Formula; Symmetry; Case; expt.; Theory; Volume [Å³ per atom]
monoclinic Ge5Si5C2; Cm; +1.6% axial strain in the [010] direction; -; DFT (PBEsol); 17.7
monoclinic Bi3SbV4O16; P2; -; -; r2SCAN meta-GGA; 13.3
tetragonal InAl4N2As3; I-4m2; -; -; DFT (PBEsol); 17.6
rhombohedral barium tin oxide; R-3; at 15 GPa; BaSnO3 (Pm-3m) at ambient pressure: volume 13.87 Å³/atom (diffraction); HSE06 hybrid DFT; 14.3
Heusler CrNi2Al; -; -; -; r2SCAN meta-GGA; 12.0
Zr3GeO8; I-42m; at 1.5 GPa; Zr3GeO8 (I-42m) at ambient pressure: volume 10.91 Å³/atom (diffraction); r2SCAN meta-GGA; 10.9
tetragonal WIr4Ag3; I4/mmm; -; -; r2SCAN meta-GGA; 15.4
tetragonal TiNi2Zn; P4/mmm; -; -; DFT-LDA; 11.9
cubic LiCu3; Pm-3m; -; -; PET-MAD-S 1.6 (machine-learned potential); 11.5
Mg5Zn; Amm2; +1% biaxial strain in the (100) plane; -; r2SCAN meta-GGA; 21.1
θ-tantalum mononitride; -; biaxially strained by -3.6% in the (10-10) plane; unstrained TaN (P-6m2): volume 10.78 Å³/atom (diffraction); MACE-MPA-0 (machine-learned potential); 10.4
CrHfCN; I-4m2; -; -; MACE-MPA-0 (machine-learned potential); 10.3
cubic CuAlC4N4; P-43m; -; -; HSE06 hybrid DFT; 20.2
Ba2PbZr3O9; C2; -; -; r2SCAN meta-GGA; 14.8
orthorhombic potassium niobium oxide; Amm2; at 5 GPa; KNbO3 (Amm2) at ambient pressure: volume 12.94 Å³/atom (diffraction); PET-OMAD-S+D3(BJ) (machine-learned potential); 12.2
Y2Ni3TlGe4; P-4m2; -; -; r²SCAN+rVV10; 17.2
InGa3Al2As2Sb4; P1; P1 order with 43% unlike pairs; -; DFT (PBEsol); 27.6
Hf4Pt3Au; Pm; -; -; SevenNet-0 (machine-learned potential); 19.2
trigonal MgCd2Zn3Te6; P3m1; -; -; DFT (PBEsol); 30.9
orthorhombic SnGe4S5; Immm; -; -; DFT (PBEsol); 19.9
monoclinic Cu2ZnSnS3Se; Cc; biaxially strained by +2% in the (001) plane; -; PET-MAD-S 1.6 (machine-learned potential); 21.2
orthorhombic CeNiAlSn3; Cmcm; -; -; MACE-MPA-0 (machine-learned potential); 22.2
B2 LuZn; Pm-3m; -; volume 21.27 Å³/atom (diffraction); CHGNet 0.3.0 (machine-learned potential); 21.5
Ni7AlGe2; I4/mmm; +0.75% biaxial strain in the (001) plane; -; MACE-MPA-0 (machine-learned potential); 12.8